Calculated properties

formula  space group  case  method  remark  result  experimental value
brannerite-type ZnV2O6  C2/m  at 8 GPa  r2SCAN  -  lattice parameter along the a axis 9.086 Å; b-axis lattice constant 3.475 Å; cell parameter along the c axis 6.380 Å; calculated density 4.737 g cm⁻³; avg. NN distance r_NN 1.738 Å; minimum first-shell distance around O 1.668 Å  ZnV2O6 (C2) at ambient pressure: density 4350 kg/m³; ZnV2O6 (monoclinic ambient phase, C2/m): a = 9.265, b = 3.524, c = 6.589 Å (300 K, powder XRD, on the paper's own axes)
14H-SiC  -  +1.5% biaxial strain in the (10-10) plane  PBE+D3  -  calculated direct band gap 2.877 eV  unstrained SiC (3C, F-43m): smallest direct gap 6.0 eV (298 K)
akimotoite (MgSiO3)  R-3  +1.5% biaxial strain in the (0001) plane  r2SCAN  -  min. optical phonon freq. at Γ (imag. as negative) 281.7 cm⁻¹  -
FeCl2  R-3m  -  rev-vdW-DF2  -  lattice parameter along the a axis 3.473 Å; cell parameter along the c axis 17.58 Å; calculated density 3.439 g cm⁻³; avg. NN distance r_NN 2.450 Å  a = 3.593, c = 17.58 Å (lawrencite, rhombohedral), density 3.16 g/cm³ (lawrencite, specific gravity)
B2 YAg  -  -  LDA  -  DOS within ~0.2 eV of E_F 0.659 states/eV per atom; average v_F 5.403 10⁵ m/s  -
ordered Cd0.5Hg0.5Te  Pmc21  -  r2SCAN  -  lattice parameter along the a axis 4.643 Å; b-axis lattice constant 8.023 Å; cell parameter along the c axis 7.613 Å; calculated density 6.654 g cm⁻³; avg. NN distance r_NN 2.841 Å; minimum first-shell distance around Cd 2.838 Å  -
RbAgIn2Br8  P-1  at 4 GPa  SevenNet-0 (machine-learned potential)  -  atomic volume 28.5 Å^3/atom  -
MgZnGeSiO6  R3  -  PBE  -  enthalpy of formation -2.13 eV per atom  -
Cu2O  Pn-3m  -  LDA  doubtful  polycrystalline shear wave velocity 0.839 km s⁻¹; Debye temperature (elastic) 124.2 K  Debye temperature 185 K (cuprite, low-temperature limit)
Ge2BiSb3Te4Se4  Cm  -  PBE  doubtful: it includes the strain energy of another functional's geometry  enthalpy of formation -0.06 eV per atom  -
V3CrSi3  C2/m  -  PBE  -  lattice parameter along the a axis 14.51 Å; b-axis lattice constant 3.044 Å; cell parameter along the c axis 8.504 Å; angle β between the conventional lattice vectors a and c 96.20 °  -
SnO2  P3221  -  PBE  -  min. optical phonon freq. at Γ (imag. as negative) 95.95 cm⁻¹  -
TiMoSeS  P3m1  +0.75% uniaxial strain along [11-20]  PET-OMAD-S (machine-learned potential)  -  atomic volume 15.1 Å^3/atom  -
Ba2HgB2O6  R-3m  at 12 GPa  HSE06@PBE  -  calculated direct band gap 3.661 eV  -
Na4HgSb2  R-3m  -  PET-OMat-S (machine-learned potential)  -  bulk modulus K 16 GPa  -
TaMnGa2  Cmmm  -  PBEsol  -  magnetic moment 0.66 μ_B/atom  -
Ba2FeNbO6  P4/mmm  -  PET-OMat-S (machine-learned potential)  -  C44 92.73 GPa  -
TaCr3Si4  R3  +2% uniaxial strain along [0001]  revPBE  -  atomic volume 13.4 Å^3/atom  -
FeCo2NiB2  Fmm2  -3% biaxial strain in the (100) plane  PET-OMat-S (machine-learned potential)  -  strain energy E_s 20.51 meV atom⁻¹; average in-plane stress (tensile positive) -12.82 GPa  -
Li5Rh6Ni2C4  Cmmm  -  PBE  -  magnetic moment 0.00 μ_B/atom  -
BeZnO2  Pmn21  -3% biaxial strain in the (001) plane  PBE  -  atomic volume 9.0 Å^3/atom  -
B2NAs  R3m  -  r2SCAN  -  DOS within ~0.2 eV of E_F 0.023 states/eV per atom  -
In2GaN3  Imm2  -  r2SCAN  without LO-TO splitting  maximum zone-center phonon frequency (no LO-TO splitting) 630 cm⁻¹  -
Fe3Pt2Ni3  P-4m2  -  PBEsol  doubtful: it includes the strain energy of another functional's geometry  enthalpy of formation -0.11 eV per atom  -
CoAl  Pmm2  started as Pmm2  LDA  -  calculated bandgap energy 0.00 eV  CoAl (Pm-3m): band gap 0 eV (metallic, no gap)
GaAlN2  P3m1  -3% biaxial strain in the (0001) plane  GLLB-SC  -  electron effective mass 0.27 m_0  -
Hf4W2SiGeO16  P-4m2  -  PBE  -  calculated bandgap energy 0.00 eV  -
MgCu3S3Se  Pm  -  PET-MAD-S 1.6 (machine-learned potential)  -  G_VRH 14.32 GPa; polycrystalline Young's modulus (Hill) 40.37 GPa  -
LiGaAs2O7  C2  -  MACE-MPA-0 (machine-learned potential)  -  atomic volume 11.9 Å^3/atom  -
Sc2TiBiO6  R3  -  PBE  -  magnetic moment 0.08 μ_B/atom  -
diopside (CaMgSi2O6)  -  -  PBE  -  lattice parameter along the a axis 9.892 Å; b-axis lattice constant 9.027 Å; cell parameter along the c axis 5.332 Å; calculated density 3.150 g cm⁻³; avg. NN distance r_NN 1.745 Å; angle β between the conventional lattice vectors a and c 106.5 °  a = 9.747, b = 8.932, c = 5.249 Å (powder XRD, on the paper's own axes), density 3.29 g/cm³ (diopside, specific gravity)
KLaTi2O6  Fm-3m  -  PBE  without LO-TO splitting  maximum zone-center phonon frequency (no LO-TO splitting) 804 cm⁻¹  -